First-principles data

CuLi<sub>2</sub>Sb (F-43m, no. 216)
functional: r²SCAN+rVV10
net magnetization: 0.0 μB/atom

AgCdAlTe3 (Cm)
functional: the RPA on the volume (on r²SCAN's orbitals)
equilibrium volume V<sub>0</sub> within the random phase approximation (RPA): 31.86 Å³/atom

BaCoO<sub>6</sub>Te (P312, no. 149)
functional: HSE06 hybrid DFT
theoretical min. direct gap: 3.19 eV
crystallographic density D<sub>x</sub>: 5.43 g/cm3
energy above the convex hull of competing phases: 48 meV/atom

Sb<sub>2</sub>Se<sub>2</sub>Te (R3m, no. 160)
functional: r²SCAN+rVV10
mean atomic volume: 29 Å³/atom
measured: volume 28.79 Å³/atom (diffraction)

I<sub>4</sub>La (P-1, no. 2)
functional: HSE06 hybrid DFT
theoretical energy band gap: 2.2 eV

AgSn<sub>2</sub>Te<sub>3</sub> (P-3m1, no. 164)
functional: r2SCAN meta-GGA
enthalpy of formation: -0.2 eV per atom

ceria (CeO<sub>2</sub>) (Fm-3m, no. 225)
functional: r2SCAN meta-GGA
energy difference (rutile type minus reference structure): 167 meV/atom

CaPO<sub>3</sub>F·2H<sub>2</sub>O (P-1, no. 2)
functional: HSE06+D3
net magnetization: 0.0 μB/atom